DFT results

- rhombohedral ScIn2YN4 (No. 160): DFT-r2SCAN volume per atom 13 Å³ per atom
- D022 VPt3: MEAM (force field) volume per atom 14 Å³ per atom; vs observed: volume 14.58 Å³/atom (diffraction)